Ca3MoRe4O20 (space group C2/c) was studied in a learned potential, on a structure that the potential relaxed and DFT didn't, where its volume of the MLFF-optimized structure without DFT optimization equals 14.41 Å³ per atom, its ΔEf with both energy and relaxation from an ML potential instead of DFT equals -2.146 eV per atom and its MLP-predicted formation energy with respect to competing phases for a structure relaxed by the MLP only, without DFT equals 40 meV/atom.
trigonal Ti2ZrCuS6 (space group P312) was studied in a learned potential, on a structure that the potential relaxed and DFT didn't, where its volume of the MLFF-optimized structure without DFT optimization equals 18.29 Å³ per atom, its ΔEf with both energy and relaxation from an ML potential instead of DFT equals -1.371 eV per atom and its MLP-predicted formation energy with respect to competing phases for a structure relaxed by the MLP only, without DFT equals 45 meV/atom.
Within a learned potential, on a structure that the potential relaxed and DFT didn't, tetragonal Au3Zr (space group I4/mmm) is found to have a volume of the MLFF-optimized structure without DFT optimization of 17.69 Å³ per atom, a ΔEf with both energy and relaxation from an ML potential instead of DFT of -0.463 eV per atom and a MLP-predicted formation energy with respect to competing phases for a structure relaxed by the MLP only, without DFT of 56 meV/atom.
Ba2Sc2O5 (space group I4/mmm) was studied in a learned potential, on a structure that the potential relaxed and DFT didn't, where its volume of the MLFF-optimized structure without DFT optimization equals 16.01 Å³ per atom, its ΔEf with both energy and relaxation from an ML potential instead of DFT equals -3.493 eV per atom and its MLP-predicted formation energy with respect to competing phases for a structure relaxed by the MLP only, without DFT equals 55 meV/atom.
Within a learned potential, on a structure that the potential relaxed and DFT didn't, monoclinic Sc3Ba2S6 (space group C2/m) is found to have a volume of the MLFF-optimized structure without DFT optimization of 24.25 Å³ per atom, a ΔEf with both energy and relaxation from an ML potential instead of DFT of -2.257 eV per atom and a MLP-predicted formation energy with respect to competing phases for a structure relaxed by the MLP only, without DFT of 74 meV/atom.
Within a learned potential, on a structure that the potential relaxed and DFT didn't, rhombohedral Y2Rb2S3 (space group R-3m) is found to have a volume of the MLFF-optimized structure without DFT optimization of 29.52 Å³ per atom, a ΔEf with both energy and relaxation from an ML potential instead of DFT of -1.837 eV per atom and a MLP-predicted formation energy with respect to competing phases for a structure relaxed by the MLP only, without DFT of 66 meV/atom.
Within a learned potential, on a structure that the potential relaxed and DFT didn't, Mg5Al2O8 (space group P-3m1) is found to have a volume of the MLFF-optimized structure without DFT optimization of 9.68 Å³ per atom, a ΔEf with both energy and relaxation from an ML potential instead of DFT of -3.178 eV per atom and a MLP-predicted formation energy with respect to competing phases for a structure relaxed by the MLP only, without DFT of 88 meV/atom.
Within a learned potential, on a structure that the potential relaxed and DFT didn't, Mg2WN3 (space group C2/c) is found to have a volume of the MLFF-optimized structure without DFT optimization of 9.80 Å³ per atom, a ΔEf with both energy and relaxation from an ML potential instead of DFT of -0.770 eV per atom and a MLP-predicted formation energy with respect to competing phases for a structure relaxed by the MLP only, without DFT of 176 meV/atom.
Within a learned potential, on a structure that the potential relaxed and DFT didn't, trigonal Hg2V2C (space group P-3m1) is found to have a volume of the MLFF-optimized structure without DFT optimization of 14.48 Å³ per atom, a ΔEf with both energy and relaxation from an ML potential instead of DFT of -0.311 eV per atom and a MLP-predicted formation energy with respect to competing phases for a structure relaxed by the MLP only, without DFT of -12 meV/atom.
Within a learned potential, on a structure that the potential relaxed and DFT didn't, monoclinic Zr5Ba2N8 (space group C2/m) is found to have a volume of the MLFF-optimized structure without DFT optimization of 14.98 Å³ per atom, a ΔEf with both energy and relaxation from an ML potential instead of DFT of -1.422 eV per atom and a MLP-predicted formation energy with respect to competing phases for a structure relaxed by the MLP only, without DFT of 138 meV/atom.
Within a learned potential, on a structure that the potential relaxed and DFT didn't, tetragonal BiRu3Zr4Y (space group P4/nmm) is found to have a volume of the MLFF-optimized structure without DFT optimization of 20.45 Å³ per atom, a ΔEf with both energy and relaxation from an ML potential instead of DFT of -0.657 eV per atom and a MLP-predicted formation energy with respect to competing phases for a structure relaxed by the MLP only, without DFT of 53 meV/atom.
rhombohedral W2ScAuN4 (space group R-3m) was studied in a learned potential, on a structure that the potential relaxed and DFT didn't, where its volume of the MLFF-optimized structure without DFT optimization equals 11.10 Å³ per atom, its ΔEf with both energy and relaxation from an ML potential instead of DFT equals -0.677 eV per atom and its MLP-predicted formation energy with respect to competing phases for a structure relaxed by the MLP only, without DFT equals 89 meV/atom.
cubic Zn4BaSe5 (space group P2_13) was studied in a learned potential, on a structure that the potential relaxed and DFT didn't, where its volume of the MLFF-optimized structure without DFT optimization equals 25.43 Å³ per atom, its ΔEf with both energy and relaxation from an ML potential instead of DFT equals -1.067 eV per atom and its MLP-predicted formation energy with respect to competing phases for a structure relaxed by the MLP only, without DFT equals 140 meV/atom.
trigonal ZrBeN2 (space group P3m1) was studied in a learned potential, on a structure that the potential relaxed and DFT didn't, where its volume of the MLFF-optimized structure without DFT optimization equals 10.54 Å³ per atom, its ΔEf with both energy and relaxation from an ML potential instead of DFT equals -1.306 eV per atom and its MLP-predicted formation energy with respect to competing phases for a structure relaxed by the MLP only, without DFT equals 193 meV/atom.
Within a learned potential, on a structure that the potential relaxed and DFT didn't, tetragonal Nb28ScSb4Se4 (space group P-42m) is found to have a volume of the MLFF-optimized structure without DFT optimization of 19.53 Å³ per atom, a ΔEf with both energy and relaxation from an ML potential instead of DFT of -0.271 eV per atom and a MLP-predicted formation energy with respect to competing phases for a structure relaxed by the MLP only, without DFT of 151 meV/atom.
Within a learned potential, on a structure that the potential relaxed and DFT didn't, trigonal Au8Ag3PtZr33C30 (space group P-3) is found to have a volume of the MLFF-optimized structure without DFT optimization of 13.87 Å³ per atom, a ΔEf with both energy and relaxation from an ML potential instead of DFT of -0.868 eV per atom and a MLP-predicted formation energy with respect to competing phases for a structure relaxed by the MLP only, without DFT of 52 meV/atom.
Experiment gives TaGe2 (P6222) a volume of 15.79 Å³/atom (diffraction). TaGe2 (space group Cmcm) was studied in a learned potential, on a structure that the potential relaxed and DFT didn't, where its volume of the MLFF-optimized structure without DFT optimization equals 16.47 Å³ per atom, its ΔEf with both energy and relaxation from an ML potential instead of DFT equals -0.062 eV per atom and its MLP-predicted formation energy with respect to competing phases for a structure relaxed by the MLP only, without DFT equals 220 meV/atom.
Within a learned potential, on a structure that the potential relaxed and DFT didn't, rhombohedral Co2BiO6 (space group R3) is found to have a volume of the MLFF-optimized structure without DFT optimization of 11.80 Å³ per atom, a ΔEf with both energy and relaxation from an ML potential instead of DFT of -0.872 eV per atom and a MLP-predicted formation energy with respect to competing phases for a structure relaxed by the MLP only, without DFT of 211 meV/atom.
Within a learned potential, on a structure that the potential relaxed and DFT didn't, hexagonal Pt3K2P3 (space group P6_3/mcm) is found to have a volume of the MLFF-optimized structure without DFT optimization of 24.65 Å³ per atom, a ΔEf with both energy and relaxation from an ML potential instead of DFT of -0.437 eV per atom and a MLP-predicted formation energy with respect to competing phases for a structure relaxed by the MLP only, without DFT of 148 meV/atom.
Within a learned potential, on a structure that the potential relaxed and DFT didn't, cubic ReSc6N8 (space group Fm-3m) is found to have a volume of the MLFF-optimized structure without DFT optimization of 11.62 Å³ per atom, a ΔEf with both energy and relaxation from an ML potential instead of DFT of -1.554 eV per atom and a MLP-predicted formation energy with respect to competing phases for a structure relaxed by the MLP only, without DFT of 153 meV/atom.
V3OsN (space group Im-3) was studied in a learned potential, on a structure that the potential relaxed and DFT didn't, where its volume of the MLFF-optimized structure without DFT optimization equals 11.91 Å³ per atom, its ΔEf with both energy and relaxation from an ML potential instead of DFT equals -0.576 eV per atom and its MLP-predicted formation energy with respect to competing phases for a structure relaxed by the MLP only, without DFT equals 145 meV/atom.
orthorhombic BeZr2B3 (space group Cmmm) was studied in a learned potential, on a structure that the potential relaxed and DFT didn't, where its volume of the MLFF-optimized structure without DFT optimization equals 10.79 Å³ per atom, its ΔEf with both energy and relaxation from an ML potential instead of DFT equals -0.843 eV per atom and its MLP-predicted formation energy with respect to competing phases for a structure relaxed by the MLP only, without DFT equals 38 meV/atom.
tetragonal Mo4Ti10Al2N15 (space group I4/mmm) was studied in a learned potential, on a structure that the potential relaxed and DFT didn't, where its volume of the MLFF-optimized structure without DFT optimization equals 9.60 Å³ per atom, its ΔEf with both energy and relaxation from an ML potential instead of DFT equals -1.326 eV per atom and its MLP-predicted formation energy with respect to competing phases for a structure relaxed by the MLP only, without DFT equals 131 meV/atom.
Within a learned potential, on a structure that the potential relaxed and DFT didn't, tetragonal Ni2MgP2 (space group I4/mmm) is found to have a volume of the MLFF-optimized structure without DFT optimization of 13.13 Å³ per atom, a ΔEf with both energy and relaxation from an ML potential instead of DFT of -0.587 eV per atom and a MLP-predicted formation energy with respect to competing phases for a structure relaxed by the MLP only, without DFT of 31 meV/atom.